Computed values

Sn2CO6 (C222, No. 21) was studied in r2SCAN0, where its calculated smallest direct gap equals 4.473 eV.

As measured, SiO2 (P42/mnm) has an optical gap of 8.75 eV (single crystal, 290 K, optical absorption threshold). SiO2 (C2, No. 5) was studied in r2SCAN+D4, where its calculated smallest direct gap equals 6.396 eV.

α-Bi2Mg3 (P-3m1, No. 164) was studied in BLYP+D3(BJ) (remark: doubtful: the gap is so narrow that the bands may be crossed or inverted), where its calculated smallest direct gap equals 0.195 eV.

Experiment gives AlLaO3 (R-3c) a band gap of 5.6 eV (single crystal, optical measurement). Within r2SCAN, rhombohedral AlLaO3 is found to have a calculated smallest direct gap of 4.610 eV.

Ga2Sc2YN5 (R3m, No. 160) was studied in HSEsol, where its calculated smallest direct gap equals 2.545 eV.

Within HSE06, SiSSe (P3m1, No. 156) is found to have a calculated smallest direct gap of 2.268 eV.

GeSi3 (P-4m2, No. 115) was studied in LDA, where its calculated smallest direct gap equals 0.507 eV.

Within PBEsol, Mg7ZnSe8 (Cmmm) is found to have a calculated smallest direct gap of 1.202 eV.

In2PCl (P-6m2, No. 187) was studied in rev-vdW-DF2, where its calculated smallest direct gap equals 0.668 eV.

Within PBE, SnNiHf half-Heusler (-3% [111] uniaxial strain) is found to have a calculated smallest direct gap of 0.940 eV.

Within PBEsol, ZnCdAs4 (F222, No. 22) (remark: doubtful: the gap is so narrow that the bands may be crossed or inverted) is found to have a calculated smallest direct gap of 0.631 eV.

Ca3GeS (Imma, No. 74) was studied in r2SCAN, where its calculated smallest direct gap equals 0.913 eV.